DFT (LDA) gives LiSr<sub>2</sub>LaTi<sub>4</sub>O<sub>12</sub> (I4/mmm) an atomic volume of 11.3 A^3/atom.

DFT (r2SCAN) predicts that SiC (carborundum) (P-6m2) (remark: doubtful: it includes the strain energy of another functional's geometry) has an E − E(R3m) of 1478 meV atom⁻¹.

DFT (PBE) gives anti-NiAs-type niobium(III) nitride (+3% uniaxial strain along [0001]) a lowest zone-centre optic mode frequency (negative when imaginary) of 164.9 cm-1.

DFT (r2SCAN) gives Mn2HfTiO6 (R3) a computed lowest direct bandgap of 1.291 eV.

DFT (PBEsol) gives MoReS6 (P4/m) a unit-cell parameter a of 5.953 angstrom, a unit cell dimension c of 4.565 angstrom, a density ρ of 4.871 g/cc, an average nearest-neighbour interatomic distance of 2.198 angstrom, a minimum first-shell distance around Mo of 2.283 angstrom and a longest Mo–neighbour distance in the first coordination sphere of 2.351 angstrom.

DFT (PBEsol) predicts that InAl3O6 (Cm) (on the lattice of InGa3O6) (remark: doubtful) has a harmonic average of the effective mass of holes over crystal directions of 1.013 m_e.

SevenNet-l3i5 (machine-learned potential) gives SrAg<sub>2</sub>Ge<sub>2</sub> (I4/mmm) an enthalpy of formation of -0.35 eV/atom.

CHGNet 0.3.0 (machine-learned potential) predicts that Pb<sub>3</sub>Si<sub>3</sub>WO<sub>12</sub> (R3) has an atomic volume of 17.1 A^3/atom.

SevenNet-0 (machine-learned potential) gives RuNiCu4Al6 (P2/m) (remark: without LO-TO splitting) a highest phonon wavenumber at q = 0 (without LO–TO splitting) of 431 cm-1.

WC gives Mg2Mn3O8 (C2/m) a largest single-site spin moment (m<sub>max</sub>) of 2.708 μ_B.

MS2 gives FeB (iron monoboride) (Pnma) (-4.5% uniaxial strain along [100]) a mean density of states in a window of roughly ±0.2 eV centred on E<sub>F</sub> of 0.478 states/eV per atom, a DOS spin polarization near E<sub>F</sub> of -64.80 % and a largest single-site spin moment (m<sub>max</sub>) of 1.142 μ_B. In the lab, unstrained FeB (Pnma) shows an ordered moment of 1.1 μB (for Fe, 4 K, magnetisation).

DFT (LDA) predicts that L10 NiFe has a mean density of states in a window of roughly ±0.2 eV centred on E<sub>F</sub> of 0.705 states/eV per atom, a DOS spin polarization near E<sub>F</sub> of -30.77 % and a largest single-site spin moment (m<sub>max</sub>) of 2.524 μ_B. When Fe0.5Ni0.5 (alloy, Fm-3m) is measured, the ordered moment is 2.6 μB (for Fe, neutron diffraction and magnetometry).

DFT (r2SCAN) predicts that MgZnO<sub>2</sub> (Pmmn) (+3.6% uniaxial strain along [001]) has a CBM effective mass of 0.29 m_e.

LDA+SOC gives NaInCl<sub>4</sub> (sodium tetrachloroindate) (P3m1) an atomic volume of 22.5 A^3/atom.

SevenNet-l3i5 (machine-learned potential) predicts that CdZnO2 (P3m1) (-1% uniaxial strain along [0001]) has a strain energy per atom of 0.483 meV atom⁻¹ and an axial stress under uniaxial loading (tensile positive) of -1.029 GPa.

SevenNet-l3i5 (machine-learned potential) predicts that Ga<sub>4</sub>PAsSb<sub>2</sub> (Pm) (+2.4% uniaxial strain along [100]) has an atomic volume of 25.8 A^3/atom.

DFT (PBEsol) predicts that HfZrW<sub>2</sub>Re<sub>2</sub> (Imm2) has a density ρ of 15.97 g/cc, an average nearest-neighbour interatomic distance of 2.788 angstrom, a unit-cell parameter a of 5.311 angstrom, a b of 5.313 angstrom, a unit cell dimension c of 7.444 angstrom and a mean bond length between the Re site and its 6 nearest neighbours of 2.648 angstrom.

DFT (PBE) predicts that ScCrO<sub>3</sub> (scandium chromite) (R3c) (spins alternating (0001) planes) has a net magnetization of 0.00 Bohr magnetons per atom.

SevenNet-0 (machine-learned potential) gives Sc<sub>8</sub>P<sub>3</sub>I<sub>3</sub> (C2/m) a G<sub>H</sub> of 22.81 GPa and a Young's modulus (Voigt–Reuss–Hill average) of 60.59 GPa.

r2SCAN+D3(BJ)-ATM predicts that ZnO (zinc monoxide) (+0.8% uniaxial strain along [1-100]) has an atomic volume of 11.8 A^3/atom. Experiment gives unstrained ZnO (P63mc) a volume of 11.90 Å³/atom (293 K, diffraction).

DFT (r2SCAN) predicts that KScPb2O6 (Amm2) (at 8 GPa) has a unit-cell parameter a of 8.299 angstrom, a b of 5.781 angstrom, a unit cell dimension c of 5.936 angstrom, a density ρ of 6.933 g/cc, an average nearest-neighbour interatomic distance of 2.137 angstrom and a minimum first-shell distance around Pb of 2.067 angstrom.

EAM (force field) gives NiCu5 (C2/m) (-2.25% biaxial strain in the (001) plane, other dimensions held) a strain energy per atom of 14.03 meV atom⁻¹ and a mean in-plane normal stress in the tension-positive convention of -9.069 GPa.

optB88-vdW gives HfGeSi<sub>4</sub>N<sub>8</sub> (R3m) (-1% biaxial strain in the (10-10) plane) a harmonic average of the effective mass of holes over crystal directions of 0.717 m_e.

DFT (PBE) predicts that Ga2PSb (P3m1) (+2% biaxial strain in the (0001) plane) has a unit-cell parameter a of 4.214 angstrom, a unit cell dimension c of 6.790 angstrom, a density ρ of 4.646 g/cc, an average nearest-neighbour interatomic distance of 2.490 angstrom, a minimum first-shell distance around P of 2.399 angstrom and a longest P–neighbour distance in the first coordination sphere of 2.531 angstrom.

DFT (r2SCAN) predicts that HfNbSnO<sub>6</sub> (Imm2) has a mean density of states in a window of roughly ±0.2 eV centred on E<sub>F</sub> of 0.171 states/eV per atom.

PBE+D3(BJ) predicts that WMoSe4 (P21/m) (-1.2% uniaxial strain along [100]) has a unit-cell parameter a of 5.838 angstrom, a b of 3.288 angstrom, a unit cell dimension c of 12.66 angstrom, a density ρ of 8.162 g/cc, an average nearest-neighbour interatomic distance of 2.543 angstrom and a minimum first-shell distance around Mo of 2.509 angstrom.

PET-OMAD-S (machine-learned potential) predicts that Re<sub>5</sub>As<sub>4</sub> (I4/m) has an enthalpy of formation of 0.16 eV/atom.

PET-OMAD-S (machine-learned potential) gives ZnCd<sub>2</sub> (I4/mcm) a lowest zone-centre optic mode frequency (negative when imaginary) of 48.96 cm-1.

PET-OMat-S (machine-learned potential) gives InGa2PAs2 (P3m1) (+3% uniaxial strain along [11-20], other dimensions held) (remark: without LO-TO splitting) a highest phonon wavenumber at q = 0 (without LO–TO splitting) of 305 cm-1.

rVV10 gives WV<sub>3</sub>S<sub>4</sub>Te<sub>4</sub> (P3m1) an atomic volume of 21.9 A^3/atom.

DFT (LDA) predicts that violarite (FeNi<sub>2</sub>S<sub>4</sub>) (-0.75% biaxial strain in the (111) plane) has a mean density of states in a window of roughly ±0.4 eV centred on E<sub>F</sub> of 0.537 states/eV per atom.

DFT (r2SCAN) gives Pb2NbTiO6 (Pmm2) (remark: doubtful: it includes the strain energy of another functional's geometry) an enthalpy of formation of -2.42 eV/atom.